First-principles data

Q: What does DFT-r2SCAN give for ordered ZnTe$_{0.2}$Se$_{0.8}$ (I$\bar{4}$m2)?
A: The average Zn vibrational frequency ω$_{av}$ is 144 cm-1, the average Te vibrational frequency ω$_{av}$ is 123 cm-1 and the average Se vibrational frequency ω$_{av}$ is 158 cm-1.

Task: estimate the DFT-r2SCAN result for PtP$_{2}$O$_{7}$ (P2$_{1}$/c).
Answer: root-mean-square displacement of Pt along one axis at 0 K 0.026 Å, root-mean-square displacement of P along one axis at 0 K 0.038 Å and root-mean-square displacement of O along one axis at 0 K 0.056 Å

Task: estimate the HSE06 + spin-orbit coupling result for hole carriers in AgAsF$_{6}$ (R$\bar{3}$) (remark: The holes are so heavy that they may hop rather than move in bands, which the calculation assumes).
Answer: Seebeck coefficient at 900 K and a carrier concentration of 1e+18 cm⁻³ 901 μV K⁻¹, Seebeck coefficient at 900 K and a carrier concentration of 1e+19 cm⁻³ 702 μV K⁻¹, Seebeck coefficient at 900 K and a carrier concentration of 1e+20 cm⁻³ 504 μV K⁻¹ and Seebeck coefficient at 900 K and a carrier concentration of 1e+21 cm⁻³ 303 μV K⁻¹

Experimentally, Cd2SeS (alloy, P63mc) has a refractive index of 2.35 (film, transmission).
Task: estimate the r²SCAN and r²SCAN+rVV10 result for Cd2SeS (P3m1).
Answer: n (E ⊥ c) 2.423 and refractive index n$_{c}$ (E ∥ c) 2.434

Q: What does DFT-r2SCAN give for AlTa$_{2}$O$_{6}$ (P4$_{2}$/mnm)?
A: The first-neighbor distance r(Al–O) is 1.87 Å and the first-neighbor distance r(Ta–O) is 2.00 Å.

Q: What does DFT-r2SCAN give for ZnPd$_{2}$PtO$_{6}$ (Cmmm)?
A: The rms displacement of Pt along the a axis at 298 K is 0.051 Å, the rms vibrational amplitude of Pt in the b direction at 298 K is 0.050 Å, the Pt c-axis RMS displacement at 298 K is 0.062 Å, the rms displacement of O along the a axis at 298 K is 0.068 Å, the rms vibrational amplitude of O in the b direction at 298 K is 0.071 Å and the O c-axis RMS displacement at 298 K is 0.074 Å.

Q: What does DFT-r2SCAN give for TaNbPt2 (Cmmm)?
A: The T$_{c}$ using a Morel–Anderson pseudopotential μ* of 0.10 is 0.21 K and the T$_{c}$ using a Morel–Anderson pseudopotential μ* of 0.16 is 0.00 K.

Q: What does HSE06 + spin-orbit coupling give for hole carriers in CaRh$_{2}$B$_{2}$ (Fddd)?
A: The Seebeck coefficient at 900 K and a carrier concentration of 1e+18 cm⁻³ is 13 μV K⁻¹, the Seebeck coefficient at 900 K and a carrier concentration of 1e+19 cm⁻³ is 13 μV K⁻¹, the Seebeck coefficient at 900 K and a carrier concentration of 1e+20 cm⁻³ is 15 μV K⁻¹ and the Seebeck coefficient at 900 K and a carrier concentration of 1e+21 cm⁻³ is 33 μV K⁻¹.

Task: estimate the r²SCAN and r²SCAN+rVV10 result for Au$_{2}$O(SeO$_{3}$)$_{2}$ (Pba2).
Answer: highest polar LO phonon frequency 811 cm-1

Task: estimate the HSE06 + spin-orbit coupling result for hole carriers in ThTa$_{2}$O$_{7}$ (C2/m).
Answer: (S²σ/τ)_max at T = 300 K 11 ×10¹⁰ W/(m K² s), (S²σ/τ)_max at T = 600 K 16 ×10¹⁰ W/(m K² s) and (S²σ/τ)_max at T = 900 K 18 ×10¹⁰ W/(m K² s)

Task: estimate the DFT-r2SCAN result for ScTiSbO$_{6}$ (P$\bar{3}$1c).
Answer: high-frequency dielectric constant 4.77, lattice contribution to the permittivity ε$_{latt}$ 22.8, real part of the refractive index 2.18, linear birefringence 0.207, sub-bandgap reflectance 0.138 and electronic polarizability volume 13.7 Å³ per formula unit

Task: estimate the r²SCAN+rVV10 and r²SCAN result for ordered Hg$_{0.5}$Cd$_{0.5}$S (R3m).
Answer: largest longitudinal piezoelectric stress constant 0.63 C m⁻², effective d$_{33}$ along the optimum direction 14.2 pC/N, largest shear piezoelectric strain coefficient 25.2 pC/N, magnitude of the hydrostatic piezoelectric coefficient d$_{h}$ 0.2 pC/N, longitudinal g$_{max}$ 96.9 mV m/N and largest squared electromechanical coupling coefficient for thickness vibration 3.1 %